When GeO2 (rutile, P42/mnm) is measured, the band gap is 4.6 eV (single crystal, spectroscopic ellipsometry). When cristobalite-type germanium dioxide (No. 92) is calculated with hybrid DFT (HSE06), the theoretical VBM–CBM gap is 5.45 eV. We ran PET-MAD-S 1.6 (machine-learned potential) on the lithium yttrium rhodium arsenide LiYRhAs (No. 216) and found that its polycrystalline longitudinal sound velocity is 4.341 km/s, its S-wave velocity of the polycrystalline material is 1.720 km/s and its Debye temperature (elastic) is 227.8 K. As measured, CdS0.8Te0.2 (alloy, wurtzite, P63mc) has an optical gap of 2.0 eV (film, direct allowed transition, optical transmission). When Cd5S4Te (P3m1) is calculated with hybrid DFT (HSE06), the theoretical VBM–CBM gap is 0.66 eV. We ran r2SCAN+D3(BJ) on the strontium bismuth selenide Sr$_{3}$Bi$_{2}$Se$_{6}$ (No. 166) (uniaxial [1$\bar{1}$00] strain of -1%) and found that its cell parameter along the c axis is 61.64 Å, its density is 5.886 g/cm³, its nearest-neighbor distance averaged over all atoms is 2.998 Å, its minimum distance from Sr to its nearest neighbors is 3.071 Å, its maximum distance from Sr to its first-shell neighbors is 3.085 Å and its strain averaged over the two transverse directions is 0.307 %. We ran DFT (PBEsol) on the aluminum copper germanide Al$_{2}$Cu$_{3}$Ge (No. 166) (remark: without LO-TO splitting) and found that its highest optical phonon frequency at Γ is 341 1/cm. When intermetallic Zr$_{2}$TaRu$_{6}$In$_{3}$ (No. 65) is calculated with hybrid DFT (HSE06), the near-Fermi-level density of states (DOS, window half-width ≈ 0.4 eV) is 0.306 states/eV per atom, the Voigt–Reuss–Hill shear modulus is 104.7 GPa, the polycrystalline Young's modulus (Hill) is 268.2 GPa, the maximum phonon frequency at Γ (simulation cell) is 245.2 1/cm, the isotropic Poisson ratio (VRH) is 0.281 and the polycrystalline longitudinal sound velocity is 5.565 km/s. When Co$_{6}$GeSi$_{2}$Zn$_{3}$ (No. 65) (-2% isotropic strain within the (001) plane) is calculated with SevenNet-0 (machine-learned potential), the strain energy per atom is 3.699 meV atom⁻¹ and the average in-plane stress (tensile positive) is -2.693 GPa. We ran PBEsol+DMFT on Ir$_{3}$P$_{4}$RhS$_{4}$ (No. 146) and found that its largest persistent d-electron local moment in the paramagnet is 0.034 μB and its largest instantaneous d-shell moment m$_{inst}$ is 1.166 μB.